Simulation summary

Calculations on HfSnSi2O8 [#119] with PBEsol yield a lowest Γ-point phonon frequency excluding acoustic modes (imaginary reported as negative) of 134.4 1/cm, a one-third of the trace of the high-frequency dielectric tensor of 4.026, an average lattice thermal conductivity at 300 K of 11.53 W/m-K, a basal-plane (⊥ c) lattice thermal conductivity at T = 300 K of 11.38 W/m-K, a lattice thermal conductivity parallel to c (300 K) of 11.84 W/m-K and an isotopically pure lattice thermal conductivity κ_pure at 300 K, averaged over x, y and z of 11.62 W/m-K.

With MACE-MPA-0 (machine-learned potential), we obtain for HfPdIn [#194] a volume per atom of 19.0 Å^3/atom.

In experiments on MgZnO2 (alloy, P63mc), the band gap is 4.5 eV (film). Calculations on MgZnO2 [#141] with DSH yield a computed Eg^dir of 5.822 eV.

With PBEsol, we obtain for Lu3Se2SF3 [#155] (remark: without LO-TO splitting) a highest Γ-point phonon frequency of 374 1/cm.